DFT results

The (001) facet of B-Ta2O5 [C2/c] (13.4 Å thick) was studied in DFT (LDA), where its theoretical lowest direct bandgap equals 2.798 eV. Measurements on bulk Ta2O5 (Amm2) find a band gap of 4.0 eV (powder, diffuse reflectance).
GaAl2As3 [Imm2] was studied in DFT-PBE, where its theoretical lowest direct bandgap equals 1.443 eV.
A two-dimensional crystal of ordered Sb2Se1.5S1.5 [P2/m] (2L) was studied in PBE+D3(BJ), where its theoretical lowest direct bandgap equals 0.385 eV. Experimentally, Sb2Se1.5S1.5 (alloy, Pnma) has a band gap of 1.33 eV (nanostructure, optical absorption).
The (010) facet of ordered Sb2S1.5Te1.5 [C2/m] (8.1 Å thick) was studied in DFT (r2SCAN), where its theoretical lowest direct bandgap equals 1.038 eV.
Within GLLB-SC, a two-dimensional crystal of HfS3 [P2_1/m] (thickness 1 layer) is found to have a theoretical lowest direct bandgap of 2.107 eV. In experiments on HfS3 (monoclinic ZrSe3-type, P21/m), the smallest direct gap is 2.3 eV (nanostructure, UV-vis-NIR absorption).
wulfenite (PbMoO4) [I41/a] was studied in r²SCAN+rVV10, where its theoretical lowest direct bandgap equals 3.021 eV.
NaLiSiH6 [F-43m] was studied in DFT (r2SCAN), where its theoretical lowest direct bandgap equals 2.623 eV.
Within DFT-PBEsol, the (010) facet of ordered GeS0.5Se0.5 [Cm] (9.6 Å thick) is found to have a theoretical lowest direct bandgap of 0.758 eV. In the lab, bulk GeS0.5Se0.5 (alloy, Pnma) shows a smallest direct gap of 1.38 eV (polarised absorption and photoreflectance).
Within PBEsol+SOC, the (110) surface of MgTe [F-43m] (4.6 Å film) is found to have a theoretical lowest direct bandgap of 2.729 eV. In the lab, bulk MgTe (F-43m) shows a band gap of 3.5 eV (quoted in the Experimental column of Table 1).
Ga5P2As2Sb [Cm] was studied in DFT-PBEsol, where its theoretical lowest direct bandgap equals 0.492 eV.
Within HSE06@PBE, NaSi2N3 [Cmc2_1] is found to have a theoretical lowest direct bandgap of 5.787 eV.
A (100) film of TiO2 (about 9 Å thick) was studied in r²SCAN+rVV10, where its theoretical lowest direct bandgap equals 2.792 eV.
Within WC, a two-dimensional crystal of α-MgCl2 (3L) is found to have a theoretical lowest direct bandgap of 5.788 eV. As measured, bulk MgCl2 (R-3m) has a band gap of 7.5 eV (estimated from Cl K X-ray emission and absorption spectra).
Within DFT-PBEsol, the (100) facet of NaAgO2 [C2/m] (8.4 Å thick) is found to have a theoretical lowest direct bandgap of 1.040 eV.
Within HSE06@PBE, the (001) facet of anticotunnite Na2S (12.5 Å thick) is found to have a theoretical lowest direct bandgap of 2.887 eV.
Within HSE03, the (010) facet of Na2SO4-V (12.2 Å thick) is found to have a theoretical lowest direct bandgap of 5.814 eV.
Within HSE06@PBE, AgBiPCl [R3m] is found to have a theoretical lowest direct bandgap of 1.952 eV.
Within hybrid DFT (HSE06), the (101) facet of La2O2Te [I4/mmm] (7.9 Å thick) is found to have a theoretical lowest direct bandgap of 2.092 eV.
InAlO3 [R3m] was studied in PBE+D3, where its theoretical lowest direct bandgap equals 2.493 eV.
Within DFT (LDA), the (110) surface of AgInS2 [Pna21] (10.6 Å film) is found to have a theoretical lowest direct bandgap of 0.641 eV. Measurements on bulk AgInS2 (orthorhombic, Pna21) find a band gap of 1.96 eV (single crystal).
A two-dimensional crystal of Sb2OS2 [C2/m] (thickness 1 layer) was studied in HSE06@PBE, where its theoretical lowest direct bandgap equals 2.789 eV.
Within HSE03, chalcopyrite ZnSiAs2 is found to have a theoretical lowest direct bandgap of 1.609 eV. Measurements on it find a smallest direct gap of 2.13 eV (300 K, A transition, electroreflectance).
Within PBE0@PBE, ordered In0.4Ga0.6P [Imm2] is found to have a theoretical lowest direct bandgap of 2.277 eV. When In0.4Ga0.6P (alloy, F-43m) is measured, the optical gap is 1.85 eV (continuous film 3-3.5 nm thick on GaP(111), ion-implanted and annealed, light absorption edge extrapolation).
Within HSE06@PBE, the (110) facet of 3C-AlN (20.1 Å thick) is found to have a theoretical lowest direct bandgap of 4.179 eV. Experiment gives AlN (F-43m) a smallest direct gap of 5.93 eV (film, spectroscopic ellipsometry).